With PET-OMAD-S+D3(BJ) (machine-learned potential), we obtain for monoclinic Te (C2) (remark: doubtful) a cell volume per atom of 29.7 Å³/atom. Experimentally, Te (P3121) has a volume of 33.99 Å³/atom (diffraction).